Calculated properties

Within PBEsol, AlIr<sub>2</sub>ZrY (I-4m2, tetragonal) (+2.4% [001] uniaxial strain) is found to have an atomic volume of 20 Å^3/atom.

Within r²SCAN+rVV10, MgWO4 (P21/c) is found to have an atomic volume of 27 Å^3/atom. In the lab, MgWO4 (P2/c) shows a volume of 11.00 Å³/atom (diffraction).

Al<sub>4</sub>Cu<sub>2</sub>Ag (I4/mmm, tetragonal) was studied in MS1, where its atomic volume equals 15 Å^3/atom.

Within r2SCAN, Ru3TiAl2 (P-3m1) is found to have an atomic volume of 14 Å^3/atom.

CrBa<sub>2</sub>SbO<sub>6</sub> (Fm-3m, cubic) was studied in HSE06, where its atomic volume equals 13 Å^3/atom.

δ-AuSn (P63/mmc) was studied in HSE06, where its atomic volume equals 23 Å^3/atom. In experiments on AuSn (P63/mmc), the volume is 22.35 Å³/atom (diffraction).

Within BEEF-vdW, AgSnGaF6 (P3) (+1.5% biaxial strain in the (0001) plane) is found to have an atomic volume of 16 Å^3/atom.

Within vdW-DF2, IrRhZnGa (F-43m) is found to have an atomic volume of 15 Å^3/atom.

Within AM05, SrLiP (P-6m2, hexagonal) ((11-20) plane strained biaxially by -2.4%) is found to have an atomic volume of 21 Å^3/atom.

Within PBEsol, TaZrScO<sub>6</sub> (P4<sub>2</sub>nm, tetragonal) ((001) plane strained biaxially by -2.4%) is found to have an atomic volume of 12 Å^3/atom.

Within r²SCAN-L, IrLaCaSr<sub>2</sub> (P4/mmm, tetragonal) is found to have an atomic volume of 40 Å^3/atom.

Within LDA, Be<sub>3</sub>CdS<sub>3</sub>Se (Pmm2, orthorhombic) (-1.5% [100] uniaxial strain) is found to have an atomic volume of 16 Å^3/atom.